According to r2SCAN+rVV10, cubic CuAl$_{5}$O$_{8}$ [No. 216] has a theoretical density of 4.23 g/cm^3, a signed distance to the hull of all other phases (positive above) of 118 meV atom⁻¹ and a cohesive energy E$_{c}$ of 6.21 eV atom⁻¹.

At the r2SCAN meta-GGA level, orthorhombic Sc$_{4}$Ni$_{3}$Rh [No. 47] shows a V/N of 15.9 Å3/atom.

According to r2SCAN+U, monoclinic Lu$_{2}$MnZrO$_{6}$ [No. 14] has a V/N of 12.4 Å3/atom.

At the r2SCAN meta-GGA level, triclinic HfGe$_{15}$Te$_{8}$Se$_{8}$ [No. 1] shows a K$_{0}$ of 22 GPa.

According to r2SCAN meta-GGA, hexagonal ScNbN$_{2}$ [No. 194] has a theoretical density of 6.38 g/cm^3, a signed distance to the hull of all other phases (positive above) of -104 meV atom⁻¹ and a cohesive energy E$_{c}$ of 6.88 eV atom⁻¹.

At the r2SCAN+rVV10 level, orthorhombic LiCa$_{4}$Ag$_{3}$ [No. 25] shows a K$_{0}$ of 33 GPa.

According to r2SCAN meta-GGA, the (001) surface of CuGa2AsTe2 [I-4m2] (remark: may be polar) has a γ$_{surf}$ of 0.99 J m-2.

According to the study of a defect in HSE06 (with r2SCAN+rVV10's lattice and size correction), interstitial Re in ReTe2 [P-1] has a donor level below the CBM (HSE06) of 0.66 eV, a defect acceptor ionization energy E$_{A}$ − E$_{V}$ calculated with HSE06 of 0.36 eV and a deepest defect level from the nearest band edge (HSE06) of 0.36 eV.

According to r2SCAN meta-GGA, orthorhombic Zr$_{3}$IrN [No. 63] has a K$_{0}$ of 184 GPa.

According to r2SCAN meta-GGA, a dilute Cu solute in Hf6C2N3 [P-31m] has an enthalpy of solution of Cu of 1.42 eV, a Cu solution enthalpy at saturation of 1.96 eV, a misfit volume of Cu of 12.2 Å^3 and a heat of solution at saturation minus that from the element of 0.54 eV.

According to r2SCAN meta-GGA, monoclinic Ta$_{6}$W$_{3}$Re (113) [No. 11] has a γ$_{surf}$ of 3.01 J m-2.

At the DFT (PBEsol) level, hexagonal Sc$_{6}$FeSb$_{2}$ [No. 189] shows a V/N of 21.1 Å3/atom. As measured, it has a volume of 21.81 Å³/atom (diffraction).

At the r2SCAN0 level, tetragonal Ag$_{8}$Bi$_{7}$NbF$_{32}$ [No. 139] (remark: the magnetic order is undecided) shows a max. atomic moment of 1.16 μB and a saturation magnetization of 0.03 T.

At the r2SCAN meta-GGA level, orthorhombic CaPtGa$_{2}$ [No. 63] shows an elastic shear modulus of 35 GPa and a modulus of elasticity in tension of 90 GPa.

According to HSE06 hybrid DFT, double perovskite Sr2MgUO6 has a formation energy per atom of -3.17 eV atom⁻¹.

According to r2SCAN meta-GGA, Tb2CuGe3 [Fmmm] (remark: 4f moments left out) has a magnetic moment of 0.00 μB per atom.